1. monoclinic La3HF2Cl6 in Cm, #8: HSE06+D3(BJ) volume 22.6 Å³ per atom
2. trigonal ordered ZrS0.5Se0.5Te in P3m1, #156, +1.6% strain along the [11-20] axis, no transverse cell relaxation: optB88-vdW density of states within about 0.2 eV of the Fermi level 0.519 states/eV per atom, energy relative to the unstrained cell 1.707 meV/atom, uniaxial stress, positive in tension 1.372 GPa
3. La6InAgZn4 in I4/mmm, +2.4% uniaxial strain along [001], other dimensions held: PET-OMat-S (machine-learned potential) lowest optical phonon at the zone centre (negative if imaginary) 27.35 cm⁻¹
4. rhombohedral CdSnO3 (cadmium metastannate) in R3c, #161: DFT (LDA) volume 12.1 Å³ per atom
5. ScZr2PdCu2Al3 in Amm2: DFT-PBEsol formation energy -0.58 eV per atom
6. orthorhombic Cu2SnTe3 in Imm2, #44, +1.6% equibiaxial strain in (001): HSE12s (remark: doubtful) computed band gap 0.31 eV
7. orthorhombic ordered Mg0.75Zn0.25O in Imm2, #44: DFT (r2SCAN) (remark: doubtful: two programs disagree under PBEsol) mean lattice thermal conductivity at 300 K 24.34 W/(m K), mean lattice thermal conductivity at 300 K with a single isotope of each element 25.18 W/(m K)
8. orthorhombic BiSbIn2O6 in Pmn2_1, #31, -1% uniaxial strain parallel to [001]: DFT (r2SCAN) longest distance from Bi to its first shell of neighbours 2.217 Å, mean transverse strain 0.333 %
9. monoclinic Sr2AgIn3 in Cm, #8: MACE-MPA-0 (machine-learned potential) lowest optical phonon at the zone centre (negative if imaginary) 45.75 cm⁻¹
10. cubic Cs2NaZnF6 in Fm-3m, #225, 4 GPa: hybrid DFT (HSE06) (remark: without LO-TO splitting) highest zone-center phonon frequency 428 cm⁻¹
11. monoclinic SrZnSeO5 in C2/c, #15: DFT-PBEsol lowest optical phonon at the zone centre (negative if imaginary) 15.24 cm⁻¹
12. monoclinic BaBeSnO4 in Cm, #8: hybrid DFT (HSE06) computed band gap 4.43 eV
13. Ti2Pt2GeSi in R3m: DFT (LDA) computed smallest direct gap 1.178 eV
14. trigonal Mg2Cd4SeTe5 in P3m1, #156: DFT (LDA) computed smallest direct gap 0.580 eV
15. PtAl5 in P-3m1: DFT-PBEsol density of states within about 0.2 eV of the Fermi level 0.393 states/eV per atom, Drude plasma energy (mean over directions) 7.700 eV, Drude plasma energy (in the basal plane) 7.481 eV, Drude plasma energy (along c) 8.119 eV, resistivity times mean free path, ρλ (mean over directions) 8.888 10⁻¹⁶ Ω m², resistivity times mean free path, ρλ (in the basal plane) 9.606 10⁻¹⁶ Ω m²
16. tetragonal MgAgSn2 in P4/mmm, #123: r2SCAN+rVV10 (remark: doubtful: it includes the strain energy of another functional's geometry) formation energy 0.01 eV per atom
17. MoNiAl2 in Fm-3m: EAM (force field) volume 15.2 Å³ per atom
18. cubic NiAl2 in Fm-3m, #225: BLYP highest zone-centre vibration of the computed cell 307.4 cm⁻¹
19. trigonal HfZr2Se3Te3 in P3m1, #156, 3 GPa: HSEsol density of states within about 0.2 eV of the Fermi level 0.157 states/eV per atom
20. wurtzite magnesium telluride in P6_3mc, #186: DFT-PBEsol energy relative to the zinc blende structure -1.42 meV/atom
21. hexagonal TeAsCl in P6_3mc, #186: DD-RSH-CAM computed smallest direct gap 1.832 eV
22. tetragonal CdHg2Te3 in I-4m2, #119: HISS computed smallest direct gap 0.670 eV
23. rhombohedral Ga7P2As3Sb2 in R3m, #160: DFT (r2SCAN) volume 23.7 Å³ per atom
24. InP (indium phosphide), (110) plane strained biaxially by -2.25%, remaining dimensions unchanged: r2SCAN+D3(BJ) computed band gap 1.20 eV [measured: unstrained InP (sphalerite, F-43m): band gap = 1.35 eV (at Γ)]
25. monoclinic As2Se3 in P21/c: DFT (LDA) (remark: doubtful: it relaxed to a cell whose proportions differ from the given one's by over 8%) volume 23.0 Å³ per atom [measured: volume = 25.93 Å³/atom (diffraction)]
26. orthorhombic CsPSSe2 in Immm, #71: hybrid DFT (HSE06) computed smallest direct gap 2.413 eV
27. trigonal ordered Hg0.125Zn0.875S0.75Te0.25 in P3m1, #156, (0001) plane strained biaxially by +3%, remaining dimensions unchanged: GW (G0W0 from r2SCAN) computed band gap 1.17 eV
28. orthorhombic TaCoCuAl in Pmm2, #25: DFT-PBEsol (remark: without LO-TO splitting) highest zone-center phonon frequency 352 cm⁻¹
29. CdBi3N in Pm-3m: hybrid DFT (HSE06) computed band gap 0.00 eV
30. Nb5Mo in Cmmm, -3.6% uniaxial strain along [010]: r2SCAN+SOC density of states within about 0.2 eV of the Fermi level 1.155 states/eV per atom
31. orthorhombic MgSb2 in Pna2_1, #33: r2SCAN+D3(BJ)-ATM mean electronic relative permittivity 9.004, long-wavelength refractive index (mean over directions) 3.001
32. monoclinic Na2PbGeTe3Se in Cm, #8: DFT-PBEsol computed band gap 0.50 eV